Simulation summary

- triclinic V2HfCeO6 (space group P1, #1): HSE06 hybrid DFT largest absolute integrated magnetization in any V atomic sphere 2.18 μ_B, largest absolute integrated magnetization in any Ce atomic sphere 0.91 μ_B
- BaFeH2P3O11 (space group P1): HSE06 hybrid DFT largest absolute integrated magnetization in any Fe atomic sphere 4.09 μ_B
- KMnBrCl2 (space group P4/mmm): HSE06 hybrid DFT largest absolute integrated magnetization in any Mn atomic sphere 4.44 μ_B
- Y2ZnRhO6 (space group P21/c): HSE06 hybrid DFT largest absolute integrated magnetization in any Rh atomic sphere 0.58 μ_B
- Na2SrCoV2O8 (space group P21/c): HSE06 hybrid DFT largest absolute integrated magnetization in any Co atomic sphere 2.62 μ_B
- hexagonal Ru2ZrBa3O9 (space group P63/mmc, #194): HSE06 hybrid DFT largest absolute integrated magnetization in any Ru atomic sphere 0.89 μ_B
- wolframite-type NiMoO4 (space group P2/c): HSE06 hybrid DFT largest absolute integrated magnetization in any Ni atomic sphere 1.70 μ_B [experiment: NiMoO4 (C2/m): ordered moment = 1.62 μB (for Ni, 1.5 K, neutron powder diffraction)]
- monoclinic MnCo5O12 (space group C2/m, #12): HSE06 hybrid DFT largest absolute integrated magnetization in any Mn atomic sphere 2.64 μ_B, largest absolute integrated magnetization in any Co atomic sphere 1.04 μ_B